We ran vdW-DF2 on Ag2SiSe2S [No. 36] and found that its directionally averaged hole effective mass (harmonic mean) is 0.996 m₀.
We ran r2SCAN on C5FeSe5 [No. 15] (+2% biaxial strain in the (100) plane, other dimensions held) and found that its directionally averaged hole effective mass (harmonic mean) is 1.219 m₀.
When β-HgS [No. 216] is calculated with PET-OMat-S+D3(BJ) (machine-learned potential), the E_f is -0.19 eV/atom. Measurements on it find a formation enthalpy of -53.6 kJ/mol, or -0.278 eV/atom (black, cubic).
We ran HSE12s on Nb3WPt8 [Immm] and found that its atomic volume is 15.8 Å3/atom.
When urea (CH4N2O) (at 3 GPa) is calculated with HSE06+D3, the atomic volume is 7.9 Å3/atom. In the lab, CH4N2O (P-421m) at ambient pressure shows a volume of 9.44 Å³/atom (diffraction).
We ran LDA+SOC on YbMn2Ge2 [No. 139] (+1.6% biaxial strain in the (001) plane, other dimensions held) (remark: not the ground state; 4f levels left out) and found that its theoretical bandgap is 0.00 eV.
We ran MACE-MPA-0 (machine-learned potential) on SrEu4Mg [No. 123] and found that its incompressibility is 15 GPa.
We ran HSE06+D3 on He [No. 225] (at 4 GPa) and found that its theoretical bandgap is 20.87 eV.
When C10Cl8 [No. 14] is calculated with HSE06+D3, the density ρ is 1.926 g/cm³, the mean distance to the closest neighbouring atom is 1.529 angstrom, the lattice constant a is 11.12 angstrom, the length of lattice vector b is 6.238 angstrom, the c is 11.36 angstrom and the ∠(a, c) of the conventional cell is 117.9 deg.
We ran MS-B86bl on TiGa7 [No. 225] (+1% biaxial strain in the (001) plane) and found that its electronic DOS in a window of about ±0.2 eV centered on the Fermi energy is 0.522 states/eV per atom.
When SbIr7 [No. 225] is calculated with r2SCAN, the incompressibility is 328 GPa.
We ran r2SCAN on NaCrHfTe4 [No. 8] (spins ferromagnetic) and found that its largest single-site spin moment (m_max) is 3.294 μB.
When C3H7PO2 [P-1] is calculated with HSE06+D3, the theoretical bandgap is 5.67 eV.
We ran OFR2 on HfZrTaSe6 [P3m1] (remark: doubtful: it includes the strain energy of another functional's geometry) and found that its E_f is -1.23 eV/atom.
When Sc2GeTe4 [I-4m2] is calculated with PBEsol, the atomic volume is 28.0 Å3/atom.
When Na2ThF6 [Immm] is calculated with r2SCAN, the incompressibility is 49 GPa.
We ran r2SCAN on Y2HgAl [No. 123] and found that its softest optical mode frequency at q = 0 (negative if unstable) is 81.16 cm⁻¹.
We ran PBEsol on Ti5CoZn4 [P4/mmm] and found that its softest optical mode frequency at q = 0 (negative if unstable) is 54.40 cm⁻¹.
We ran r2SCAN on Al4B2N2As3P [No. 1] (at 10 GPa) and found that its strong-absorption onset (α = 10 μm⁻¹) is 2.841 eV, its reflectance at 589 nm is 28.17 %, its n at 589 nm is 3.260, its extinction coefficient κ (λ = 589 nm) is 0.088, its n at 193 nm is 2.481 and its extinction coefficient κ (λ = 193 nm) is 2.623.
We ran PET-MAD-S 1.6 (machine-learned potential) on LiAlSe2 [Aem2] and found that its atomic volume is 23.3 Å3/atom.
We ran MACE-MPA-0 (machine-learned potential) on RhCoAl2 [Fm-3m] and found that its polycrystalline longitudinal elastic wave velocity vl is 6.828 km s⁻¹, its vt (polycrystal) is 3.818 km s⁻¹ and its elastic Debye temperature θD is 542.7 K.
We ran PBEsol on Hf3Pt2PdAl3 [No. 189] and found that its incompressibility is 168 GPa.
When Al3Te2Se2 [No. 12] is calculated with PBEsol, the atomic volume is 23.0 Å3/atom.
We ran PBEsol on RbMgAs [No. 129] and found that its atomic volume is 28.2 Å3/atom.
When Sc5Ge3 [No. 193] (+1.5% biaxial strain in the (0001) plane) is calculated with HSE06, the strain energy Es is 6.893 meV/atom and the ⟨σ∥⟩ (tension positive) is 3.576 GPa.
We ran optB88-vdW on Sn5C [No. 69] (remark: doubtful: it includes the strain energy of another functional's geometry) and found that its E_f is 0.71 eV/atom.
We ran HSE06 on La3Ag2NiGa2Sn [No. 46] and found that its electronic DOS in a window of about ±0.4 eV centered on the Fermi energy is 0.518 states/eV per atom.
We ran rVV10 on ordered Hf0.8Ti0.2SSe [No. 156] and found that its atomic volume is 23.7 Å3/atom.
We ran r2SCAN on Ru2Ir9Co [No. 123] (at 1.5 GPa) and found that its relative volume variation is -0.427 %.
When C10H6Ga2F4N4 [No. 12] is calculated with r²SCAN+D3(BJ) (remark: doubtful: it relaxed to a cell whose proportions differ from the given one's by over 8%), the electron band mass is 3.12 m₀.
When Sc2H2FBr3 [No. 156] (+2.25% shear strain between [11-20] and [0001]) is calculated with PET-MAD-S 1.6+D3(BJ) (machine-learned potential), the strain energy Es is 0.221 meV/atom and the tangential stress is 0.205 GPa.
When VNb2ZrSi4 [No. 47] (at 12 GPa) is calculated with r2SCAN, the atomic volume is 14.6 Å3/atom.